First-principles data

face-centered cubic metallic silver
functional: EAM (force field)
cell volume per atom: 17.1 Å^3/atom
experimental value: volume = 17.06 Å³/atom (diffraction)

Ru$_{6}$Ge$_{2}$Si (P-62m)
functional: PET-OMat-S (machine-learned potential)
cell volume per atom: 13.8 Å^3/atom

Hf$_{2}$CoGe$_{2}$ (P4/mbm)
functional: PBEsol
cell volume per atom: 16.0 Å^3/atom

Sc3Ru2Pt (P4/mmm)
functional: r2SCAN
cell volume per atom: 16.7 Å^3/atom